First-principles data

r²SCAN+rVV10 run on CoFe8 (I4/mmm) finished: volume = 9.8 Å³ per atom
r²SCAN+rVV10+SOC run on rhombohedral BaPbS2 (#166) finished: volume = 29.3 Å³ per atom
r²SCAN+rVV10 run on monoclinic K2CoF2Br2 (#12), (001) biaxial strain, ε = -1% finished: volume = 21.6 Å³ per atom
r2SCAN meta-GGA run on NbCoPb (F-43m) finished: volume = 18.2 Å³ per atom
HSE06 hybrid DFT run on elpasolite Cs2KGaF6 finished: volume = 18.6 Å³ per atom
DFT (PBEsol) run on PNS (P32) finished: volume = 16.1 Å³ per atom
SevenNet-l3i5 (machine-learned potential) run on tetragonal Sr4CoCuAg2N2 (#139) finished: volume = 22.6 Å³ per atom
DFT (PBEsol) run on orthorhombic ordered In0.25Ga0.75P0.25Sb0.5As0.25 (#25), uniaxial [001] strain of -3% finished: volume = 26.0 Å³ per atom
HSE06 hybrid DFT run on trigonal KBiS2 (#164) finished: volume = 27.5 Å³ per atom; vs lab value: KBiS2 (R-3m): volume 27.18 Å³/atom (293 K, diffraction)
B3PW91 run on RbCdInBr6 (P312) finished: volume = 38.5 Å³ per atom
optB88-vdW run on tetragonal ordered Ga0.5Al0.5Bi (#122) finished: volume = 33.7 Å³ per atom
SevenNet-0 (machine-learned potential) run on Ta2V3Mo (R-3m) finished: volume = 15.6 Å³ per atom
MACE-MPA-0 (machine-learned potential) run on Mg2ZnCdO4 (I-4) finished: volume = 13.3 Å³ per atom
optB88-vdW run on tetragonal NaMgAsO4 (#82), pressurized to 20 GPa finished: volume = 11.0 Å³ per atom
DFT (PBEsol) run on monoclinic BiNbO4 (#15), (001) biaxial strain, ε = -2% finished: volume = 12.7 Å³ per atom; vs lab value: unstrained BiNbO4 (P-1): volume 13.55 Å³/atom (diffraction)
TM run on tetragonal NaAuC2 (#123) finished: volume = 17.5 Å³ per atom
SevenNet-l3i5 (machine-learned potential) run on trigonal ZnNbF6 (#149), pressurized to 15 GPa finished: volume = 11.4 Å³ per atom
PET-MAD-S 1.6 (machine-learned potential) run on tetragonal WRh2Al (#123) finished: volume = 13.9 Å³ per atom
r2SCAN meta-GGA run on orthorhombic Na2TlPO4 (#44) finished: volume = 14.8 Å³ per atom
r2SCAN meta-GGA run on Pb5Se4Te (R-3m), at 4 GPa finished: volume = 28.4 Å³ per atom
PET-OMAD-S (machine-learned potential) run on In2SbBi (I-42d) finished: volume = 36.2 Å³ per atom
DFT (PBEsol) run on hexagonal Pt3Rh (#194) finished: volume = 14.7 Å³ per atom
HSEsol run on Al3NiPt4 (I4/mmm) finished: volume = 13.6 Å³ per atom
r2SCAN meta-GGA run on orthorhombic PtPd2 (#63), uniaxial [001] strain of -1.5% finished: volume = 15.0 Å³ per atom
PET-OMat-S (machine-learned potential) run on orthorhombic Cr5Cu (#65) finished: volume = 11.9 Å³ per atom
SevenNet-l3i5+D3(BJ) (machine-learned potential) run on monoclinic InBr2Cl (#5) finished: volume = 30.1 Å³ per atom
r²SCAN+SOC run on KHClI (Pm), at 8 GPa finished: volume = 22.5 Å³ per atom
HSE06 hybrid DFT run on monoclinic Ca2Ga3Si (#8) finished: volume = 21.1 Å³ per atom
rMS-RPBEl run on TiIrPtNi (Pmmm) finished: volume = 13.5 Å³ per atom
r2SCAN meta-GGA run on rhombohedral BeCd2ZnS4 (#160) finished: volume = 21.0 Å³ per atom
vdW-DF-C09 run on monoclinic ordered CuIn0.5Al0.5O2 (#10) finished: volume = 11.9 Å³ per atom
HSE06 hybrid DFT run on monoclinic SnTaNbO6 (#8) finished: volume = 15.1 Å³ per atom